First-principles data

Crystal & Symmetry & Case & experiment & Functional & Remark & Result \\
\hline
SnPtS2Se2 & C2/m & free-standing 2D crystal, 1 monolayer & - & PBE+D3(BJ) & - & hole conductivity effective mass (directional harmonic mean) 0.383 m0 \\
Ti2NF2Br & Pmmm & tellurium substituting for bromine, with 25% tellurium & - & GGA-PBE & - & electronic density of states near the Fermi level (within about 0.4 eV) 0.353 states/eV per atom \\
LaYO2I2 & Imma & - & - & r²SCAN+rVV10 & - & volume per atom 25.1 Å3/atom \\
(11-20)-oriented ordered ZnSe0.5Te0.5 surface & R3m & 8.3 Å thick layer & - & GGA-PBE & doubtful: it includes the strain energy of another functional's geometry & surface energy σ 0.22 J/m² \\
(010)-oriented WSiGe surface & Pmmn & 8.1 Å thick layer & - & revPBE & - & electronic density of states near the Fermi level (within about 0.2 eV) 0.693 states/eV per atom \\
SnBiSbTe4 & R3m & free-standing 2D crystal, 1 monolayer & - & rev-vdW-DF2 & - & cleavage energy 0.34 J/m² \\
CaCuH3 & Pm-3m & gallium substituting for copper, 1 of 8 replaced & - & MACE-MPA-0 (machine-learned potential) & - & substitutional energy 1.90 eV \\
H3OF & Pnma & - & a = 6.21, b = 4.172, c = 6.195 Å (diffraction, on the paper's own axes) & PBE+D3(BJ) & - & cell length a 6.321 Å; lattice parameter b 4.163 Å; lattice parameter c 6.271 Å; ρ_calc 1.530 g/cm³; mean nearest-neighbour (NN) spacing 1.112 Å; average interlayer spacing 3.160 Å \\
ordered Sb2S1.5Te1.5 & Cm & - & - & rSCAN & - & electronic density of states near the Fermi level (within about 0.4 eV) 0.264 states/eV per atom \\
WFeCo2P2 & Pmn21 & - & - & MACE-MPA-0 (machine-learned potential) & - & lowest ω_opt(Γ) (< 0 if imaginary) 89.67 cm⁻¹ \\
vacancy-ordered double perovskite Cs2PbCl6 & - & - & volume = 31.39 Å³/atom (diffraction) & PET-OMAD-S+D3(BJ) (machine-learned potential) & - & volume per atom 28.9 Å3/atom \\
(111)-oriented antifluorite Li2O surface & - & 15.9 Å thick layer & - & PBE+D3(BJ) & - & ionization potential (IP) 3.88 eV \\